Computed values

At the DFT-LDA level, Ta2AlN3 (No. 187) (at 4 GPa) shows a volume of 9.8 Å^3/atom.
According to r2SCAN+rVV10, K2PbSnI6 (No. 123) has a volume of 48.0 Å^3/atom.
At the DFT (PBE) level, δ′-NbN (started as NiAs type) shows a volume of 10.9 Å^3/atom. Experiment gives NbN (P63/mmc) a volume of 10.55 Å³/atom (diffraction).
At the DFT-LDA level, ZrNi5 (No. 216) shows a volume of 11.7 Å^3/atom.
According to PW91, CoF2 (P42/mnm) has a volume of 12.0 Å^3/atom. Experimentally, it has a volume of 11.69 Å³/atom (diffraction).
At the PBE+D3(BJ) level, Cu (Fm-3m) (at 16 GPa) shows a volume of 10.4 Å^3/atom. In the lab, Cu (Fm-3m) at ambient pressure shows a volume of 11.49 Å³/atom (180 K, diffraction).
According to r2SCAN meta-GGA, Y2PTe2S (No. 164) has a volume of 24.7 Å^3/atom.
At the DFT (PBE) level, TiCoGe2 (No. 123) shows a volume of 14.0 Å^3/atom.
According to PBE+D3(BJ), ordered WS1.25Te0.75 (No. 156) (-1% uniaxial strain along [1-100]) has a volume of 19.6 Å^3/atom.
According to MACE-MPA-0 (machine-learned potential), TaSiCSn (No. 31) (remark: doubtful: it relaxed to a cell whose proportions differ from the given one's by over 8%) has a volume of 15.7 Å^3/atom.
At the DFT-LDA level, InGaSeTe (No. 8) shows a volume of 25.7 Å^3/atom.
According to r2SCAN meta-GGA, B2 RhAl (No. 221) has a volume of 13.2 Å^3/atom.
At the SevenNet-l3i5 (machine-learned potential) level, HfZrO4 (P-4m2) (+0.8% uniaxial strain along [001]) shows a volume of 11.6 Å^3/atom.
At the DFT-LDA level, B2 RuNb (No. 221) shows a volume of 15.2 Å^3/atom. Experiment gives RuNb (Pm-3m) a volume of 16.14 Å³/atom (diffraction).
According to MACE-MPA-0 (machine-learned potential), GaAlNP (No. 25) (-1% biaxial strain in the (010) plane) has a volume of 15.2 Å^3/atom.
At the DFT-LDA level, Sr3FeN3 (No. 176) shows a volume of 17.7 Å^3/atom.
According to DFT-LDA, MgAl2S2Se2 (No. 166) (-0.8% biaxial strain in the (0001) plane) has a volume of 21.6 Å^3/atom.
According to vdW-DF-cx, Sn3Ge5 (P3m1) (+1% biaxial strain in the (0001) plane) has a volume of 28.2 Å^3/atom.
According to MACE-MPA-0 (machine-learned potential), Co7PtPd6 (No. 123) (at 8 GPa) has a volume of 12.9 Å^3/atom.
According to LAK, NaYbS2 (No. 166) (+1% uniaxial strain along [0001]) has a volume of 22.1 Å^3/atom. When unstrained NaYbS2 (R-3m) is measured, the volume is 22.07 Å³/atom (diffraction).
According to DFT (PBE), zincblende GaN (No. 216) (+0.75% uniaxial strain along [111]) has a volume of 11.8 Å^3/atom. In experiments on unstrained GaN (P63mc), the volume is 11.52 Å³/atom (diffraction).
According to r2SCAN+D4, La2O3 (No. 164) (+1.2% biaxial strain in the (10-10) plane) has a volume of 16.5 Å^3/atom. When unstrained La2O3 (Ia-3) is measured, the volume is 18.62 Å³/atom (diffraction).
At the PBE+D3(BJ) level, Ba2PbSnF8 (No. 99) shows a volume of 17.8 Å^3/atom.
According to DFT-LDA, TiTa2Si6 (C222) (-2% uniaxial strain along [010]) has a volume of 13.7 Å^3/atom.
According to DFT (PBE), Ba3ReH7 (No. 194) has a volume of 18.9 Å^3/atom.
According to SCAN, Hf2ZrCN (No. 160) (-1% biaxial strain in the (0001) plane) has a volume of 14.3 Å^3/atom.
At the DFT (PBEsol) level, WBC (No. 187) shows a volume of 9.0 Å^3/atom.
At the PET-OMat-S (machine-learned potential) level, BaAl2SnO6 (P4/mmm) (at 1.5 GPa) shows a volume of 11.0 Å^3/atom.
At the DFT-LDA level, Cs2In2Br3F3 (R3m) (+1.2% biaxial strain in the (0001) plane) shows a volume of 26.3 Å^3/atom.
At the DFT (PBE) level, Ir3CuAl12 (No. 25) (at 5 GPa) shows a volume of 15.0 Å^3/atom.
At the PET-MAD-S 1.6 (machine-learned potential) level, MgSiO3 (C2/m) (+4.5% biaxial strain in the (001) plane) shows a volume of 10.7 Å^3/atom. In the lab, unstrained MgSiO3 (Pbca) shows a volume of 10.41 Å³/atom (diffraction).
At the DFT (PBE) level, wurtzite ZnS (P63mc) (started as wurtzite) shows a volume of 20.2 Å^3/atom. When it is measured, the volume is 19.81 Å³/atom (diffraction).